Simulation summary

[r²SCAN] Rh₂B₃ [#12], no spin: calculated energy band gap = 0.0 eV
[HSE] wolframite-type gallium tantalate: calculated energy band gap = 5.2 eV; vs measured: band gap 4.61 eV (powder, diffuse reflectance)
[r²SCAN] Zr₂VRe₃ [#194]: calculated energy band gap = 0.0 eV
[HSE] potassium hexafluoroniobate (KNbF₆) [#225]: calculated energy band gap = 7.8 eV
[HSE] Tl₂BI₆ [#121]: calculated energy band gap = 2.3 eV
[HSE] BaZn₂P₂ [#164]: calculated energy band gap = 1.2 eV
[r2SCAN+rVV10] Rb₂As₃ [#69]: calculated energy band gap = 0.6 eV
[HSE] AgTaI₆ [#20]: calculated energy band gap = 1.5 eV